ordered CaSe₀.₈Te₀.₂ (I4/m, #87), neutral Seᵢ, 30-atom cell, from the pure elements; HSE06 (remark: doubtful: it includes the strain energy of another functional's geometry); defect formation energy: 1.7 eV
LiZn2GaO4 (I-42m); MS0; calculated widest gap near the Fermi level: 2.173 eV; calculated gap between filled and empty levels: 2.173 eV
PtPS (P213); PBEsol; lowest optical phonon at the zone centre (negative if imaginary): 97.02 cm⁻¹
In2TeS (R3m); r²SCAN+SOC (remark: doubtful); hole mass (harmonic mean over directions): 0.526 m_e
AlGaHgS₃Se (P1, #1), neutral Va_Ga, 35-atom cell; PBEsol; net spin moment of the cell: 1 μB; largest spin moment on one atom: 0.322 μB
L12 SnPt₃, Si_Sn, 25% Si; rVV10; density of states within about 0.4 eV of the Fermi level: 0.303 states/eV per atom
Mo2C (P-31m), Re substituting for Mo, 1 in 18; r²SCAN; substitution energy: 0.5 eV
Ti3ZnN (R-3m); r²SCAN+D3(BJ); density of states within about 0.4 eV of the Fermi level: 0.656 states/eV per atom
GaCuAuSc(110) (F4̄3m, #216), 11.2 Å film; r²SCAN+SOC; work function: 4.1 eV
TcKCl₆ (R3̄m, #166); r²SCAN; lattice constant a: 9.258 Å; lattice constant c: 8.391 Å; density: 2.797 g/cm³; mean distance to the nearest neighbour: 2.445 Å; mean distance from K to its 12 nearest neighbours: 3.445 Å
silicon(IV) oxide (SiO₂) (P6₃22, #182), Zn_Si, 1 in 12; HSE06; calculated widest gap near the Fermi level: 5.328 eV; calculated gap between filled and empty levels: 1.049 eV; net spin moment of the cell: 2 μB; largest spin moment on one atom: 0.486 μB [experiment: undoped SiO2 (phase not stated): band gap = 9.0 eV (indirect)]
ordered In₀.₂Ga₀.₈As₀.₂Sb₀.₈ (R3m, #160); PBEsol; elastic Debye temperature: 244.0 K
GaAg₂SrSi(100) (I4mm, #107), 4.4 Å film; PBEsol; mean distance to the nearest neighbour: 2.599 Å; distance between the film's outermost nuclei: 2.955 Å; shortest distance between two atoms: 2.443 Å
GaGe₃C₃N (Pm, #6); PET-OMAD-S (machine-learned potential); elastic Debye temperature: 687.6 K
NiRuY₂ (P4/mmm, #123), Lu_Y, 1 in 16; PBEsol; substitution energy: -0.2 eV
ZnMgSiO₄ (Pmc2₁, #26), Ag_Mg, 1 in 4; r²SCAN; substitution energy: 6.9 eV
Cu2HgSnS4 (I-42m), Al substituting for Sn, 1 in 4; r²SCAN; substitution energy: -1.8 eV
CoPtIr2Ge2Si6 (Pm); PET-OMat-S (machine-learned potential); volume: 16 Å³ per atom
CoSrGe₂O₆(001) (C2/c, #15), 10.5 Å film; HSE12; calculated band gap: 4.4 eV
Bi₂OSF₂(110) (Pmc2₁, #26), 6.9 Å film; r²SCAN; electron affinity: 3.6 eV
Sn₃In₂Mg₃ (P1̄, #2); r²SCAN (remark: doubtful: it relaxed to a cell whose proportions differ from the given one's by over 8%); density of states within about 0.4 eV of the Fermi level: 0.372 states/eV per atom
AlGa₃La(100) (I4mm, #107), 11.2 Å film; PBEsol; surface energy: 0.8 J/m²
fluorite-type gold dialuminide, Hf_Au, 25% Hf; r²SCAN (remark: doubtful: the k-mesh, or the interpolation on it, may be too coarse); density of states within about 0.4 eV of the Fermi level: 0.376 states/eV per atom
rhombohedral tetraaluminium tricarbide, Na_Al (1-fold site), 2.78% Na; mTASK (remark: doubtful: the moment doesn't fit the electron count, so bands are partly filled on this k-mesh); calculated widest gap near the Fermi level: 1.565 eV; calculated gap between filled and empty levels: 0.000 eV [experiment: undoped Al4C3 (R-3m): band gap = 2.3 eV (single crystal, optical absorption)]
ordered YPt₂In₀.₅Al₀.₅, (10-10) film, about 8 Å thick; MS0; work function: 3.9 eV
Mg4IrPdIn2 (P-6m2), neutral Mg vacancy (next to 3 In, 1 Ir, 4 Mg and 3 Pd), 32-atom cell; PBEsol; density of states within about 0.4 eV of the Fermi level: 0.440 states/eV per atom
PdCrMo₂N (P4/mmm, #123); HSE06 (remark: doubtful); calculated band gap: 0.0 eV
Ir₈Nb (I4/mmm, #139); LDA; density of states within about 0.2 eV of the Fermi level: 0.875 states/eV per atom
AlCu₄Hf (F4̄3m, #216), Ni_Cu, 1 in 16; r²SCAN; substitution energy: -0.7 eV
LaZn4 (Cmcm); PBEsol; density of states within about 0.4 eV of the Fermi level: 0.599 states/eV per atom
cubic antiperovskite Ca₃GeO (Pm3̄m, #221), W_Ca, 1 in 24; LDA (remark: doubtful); largest spin moment on one atom: 1.227 μB
BaIrRhCu (R3m); HSE06; net moment: 0.3 μB per atom